Computed values

NiSi2 in Fm-3m, -0.75% biaxial strain in the (110) plane / GFN1-xTB (tight binding) / strain energy per atom 0.452 meV/atom / direction-averaged in-plane stress σip (positive for tension) -0.606 GPa
K2BaSrI6 in R3, -0.5% biaxial strain in the (0001) plane / r2SCAN / out-of-plane strain ε⊥ for the (0001) orientation 0.701 %
TaCo₂Al in Fm3̄m, -2.25% uniaxial strain along [110], other dimensions held / WC / mean density of states in a window of roughly ±0.2 eV centred on EF 0.491 states/eV per atom / mean Fermi speed 2.741 10⁵ m/s / degree of spin polarisation around EF 10.32 % / maximum local spin moment 0.982 μ_B [measured: unstrained TaCo2Al (Fm-3m): ordered moment = 0.75 μB (for Co)]
Ta₄Nb₃ in R3̄m / LDA / cell volume per atom 17.2 Å³/atom
CaSn₃PbS₅ in Imm2 / HSE06 (remark: doubtful: the cell and its end members may not have kept one structure) / CaPb₄S₅–CaSn₄S₅ mixing energy (Immm endmembers as reference) -0.467 meV/atom
zinc-blende beryllium oxide / MACE-MPA-0 (machine-learned potential) / E_f -2.89 eV/atom [measured: BeO (P63mc): formation enthalpy = -609.4 kJ/mol (298 K, Kubaschewski thermochemical tables)]
CuAl₃P₂Te₂ in P4̄m2 / HSE06 / calculated lowest direct band-gap energy E_dir 1.422 eV
TiNbCN in Pmm2 / MACE-MPA-0 (machine-learned potential) / B0 274 GPa
rock-salt barium telluride in Fm3̄m, at 2 GPa / PBEsol (remark: without LO-TO splitting) / top zone-centre optical mode 107 cm-1
FeGa2Te4 in P-42m, -1.2% uniaxial strain along [001] / HISS (remark: not the ground state) / net magnetic moment μ 0.57 Bohr magnetons per atom
Hf₂TaSe₂Te₄ in P3m1 / rVV10 (remark: without LO-TO splitting) / top zone-centre optical mode 208 cm-1
YZrSb2 in R-3m / HSE06 / mean density of states in a window of roughly ±0.2 eV centred on EF 0.460 states/eV per atom / mean Fermi speed 5.692 10⁵ m/s